DFT results

r²SCAN+U predicts that monoclinic La<sub>3</sub>CuO<sub>6</sub> (lanthanum copper oxide) in C2/m (no spin) has a calculated density of 5.93 g cm⁻³. r2SCAN predicts that trigonal CaIr<sub>2</sub>P<sub>2</sub> (calcium iridium phosphide) in P3<sub>1</sub>21 has a calculated band gap of 0.47 eV. PBE gives Ta3W2Ni2Os in P4mm a calculated density of 16.49 g cm⁻³, an energy above the convex hull of competing phases of 39 meV per atom, an energy of cohesion of 7.63 eV/atom and a density of states at the Fermi level of 0.45 per eV per atom. r2SCAN predicts that GdLuAu2 in Fm-3m has a calculated density of 13.34 g cm⁻³, an energy above the convex hull of competing phases of 41 meV per atom, an energy of cohesion of 4.67 eV/atom and a density of states at the Fermi level of 0.51 per eV per atom. r²SCAN+rVV10 predicts that orthorhombic Sr(OH)<sub>2</sub>·2H<sub>2</sub>O in Aea2 has a calculated density of 2.52 g cm⁻³, an energy above the convex hull of competing phases of 75 meV per atom and an energy of cohesion of 3.93 eV/atom. r2SCAN predicts that hexagonal Tm-Lu-Pt-Bi compound Tm<sub>3</sub>Lu<sub>3</sub>PtBi<sub>2</sub> in P-62m has a B<sub>0</sub> of 70 GPa. r2SCAN gives monoclinic FeSbS in P2<sub>1</sub>/c a net magnetization of 0.00 μB per atom. HSE06 predicts that cesium silver indium chloride double perovskite has a calculated band gap of 2.37 eV. GW (G0W0@r²SCAN) predicts that rhombohedral Sr<sub>2</sub>AsI in R-3m has a calculated band gap of 2.79 eV. PBE gives Ho2O3 in C2/m a G-modulus of 66 GPa and a Young's modulus (Y) of 173 GPa. When Ho2O3 (Ia-3) is measured, the Young's modulus is 172 GPa (ceramic, 298 K, extrapolated to zero porosity). When Ho2O3 (Mn2O3 type, Ia-3) is measured, the shear modulus is 65.64 GPa (polycrystal, 298 K, resonance). r2SCAN predicts that cubic MnAuGe (manganese gold germanide) in F-43m has an E<sub>f</sub> of -0.15 eV/atom. r2SCAN predicts that tetragonal RbCuO (rubidium copper oxide) in I4/mmm has a net magnetization of 0.00 μB per atom. vdW-DF-cx gives rhombohedral Tl<sub>3</sub>SeF in R3c a net magnetization of 0.00 μB per atom. HSE06+D3 gives tetragonal HfSnO<sub>4</sub> (hafnium tin oxide) in I4<sub>1</sub>/a a calculated minimum direct band gap of 5.11 eV, a calculated density of 9.05 g cm⁻³ and an energy above the convex hull of competing phases of 77 meV per atom. PBE gives orthorhombic Rb<sub>4</sub>ZnCrSe<sub>4</sub> (rubidium zinc chromium selenide) in Cmme a site magnetic moment (max.) of 3.31 μ_B, a J<sub>s</sub> of 0.00 T and a FM stabilisation energy against the most favourable competing order of -100 meV per magnetic atom. r²SCANh gives cubic cuprous nitride in Pm-3m a net magnetization of 0.00 μB per atom. r²SCAN+rVV10 gives cubic perovskite AgNiF3 in Pm-3m a volume of 12.0 Å³ per atom. r2SCAN gives Li2PdO2 in Immm a calculated density of 4.91 g cm⁻³, an energy above the convex hull of competing phases of -37 meV per atom and an energy of cohesion of 4.08 eV/atom. Experimentally, Li2PdO2 (Immm) has a density of 4.85 g/cm³ (Li2CuO2 type, single crystal, X-ray density, single-crystal X-ray diffraction). PBE predicts that rhombohedral CuCl<sub>9</sub> (copper chloride) in R-3 has a calculated density of 1.77 g cm⁻³ and an energy of cohesion of 1.77 eV/atom. r2SCAN gives hexagonal CsV<sub>3</sub>Sb<sub>4</sub>As in P6/mmm an E<sub>f</sub> of -0.35 eV/atom. PBE predicts that hexagonal Li-Rh compound LiRh in P-6m2 has a B<sub>0</sub> of 110 GPa. r²SCAN+U gives triclinic RuVF<sub>8</sub> (ruthenium vanadium fluoride) in P-1 a calculated density of 3.94 g cm⁻³ and an energy above the convex hull of competing phases of 4 meV per atom. r²SCAN+rVV10 predicts that orthorhombic Rh-Zn compound Rh<sub>3</sub>Zn<sub>5</sub> in Cmmm has a G-modulus of 55 GPa and a Young's modulus (Y) of 149 GPa. r²SCAN+U gives monoclinic Na<sub>2</sub>MgCo<sub>3</sub>O<sub>8</sub> (sodium magnesium cobalt oxide) in C2/m a volume of 11.0 Å³ per atom. HSE06 predicts that SiIBr2 in C2/m has a calculated band gap of 4.31 eV. PBE gives cubic Ru<sub>2</sub>BeSi (ruthenium beryllium silicide) in Fm-3m a volume of 11.7 Å³ per atom. DFT (HSE06) predicts that monoclinic KMn<sub>2</sub>O(BO<sub>3</sub>) in C2 (start: HSE06) has an E<sub>g</sub> (HSE06 starting point for G₀W₀) of 3.44 eV. r²SCAN+rVV10 predicts that rhombohedral Ca<sub>2</sub>Mn<sub>3</sub>O<sub>8</sub> (calcium manganese oxide) in R-3m has a volume of 11.5 Å³ per atom. In the lab, Ca2Mn3O8 (C2/m) shows a volume of 11.53 Å³/atom (diffraction). HSE06+D3 gives rhombohedral vanadium phosphorus triselenide in R-3 a calculated minimum direct band gap of 2.79 eV and a calculated density of 5.05 g cm⁻³. r2SCAN predicts that orthorhombic CaIrSi (calcium iridium silicide) in Pnma has a volume of 17.8 Å³ per atom. HSEsol gives orthorhombic BCTSe in Ama2 a calculated minimum direct band gap of 1.62 eV, a calculated density of 5.63 g cm⁻³ and an energy above the convex hull of competing phases of -25 meV per atom. Measurements on it find a band gap of 1.72 eV (orthorhombic) and a density of 5.501 g/cm³ (orthorhombic, calculated from X-ray cell). r²SCAN+U predicts that orthorhombic K<sub>2</sub>CrO<sub>3</sub> (potassium chromium oxide) in Cmcm has an E<sub>f</sub> of -1.98 eV/atom.